Q: What does GFN1-xTB (tight binding) give for ordered Ge$_{0.25}$Si$_{0.75}$ in R3m (biaxially strained by +1.5% in the (0001) plane)?
A: The lowest zone-centre optic mode frequency (negative when imaginary) is 79.81 cm^-1.

Task: estimate the PBE+U result for cubic CsMnF$_{3}$.
Answer: maximum site-projected spin moment 4.695 μB
Experimentally, CsMnF3 (Pm-3m) has an ordered moment of 4.77 μB (for Mn, 10 K, neutron powder diffraction).

Task: estimate the GGA-PBE result for CoZnO$_{2}$ in P3m1 (remark: not the ground state).
Answer: ΔH$_{f}$ -0.99 eV per atom

Task: estimate the WC result for GaAlSbBi in P3m1.
Answer: atomic volume 30.2 Å^3/atom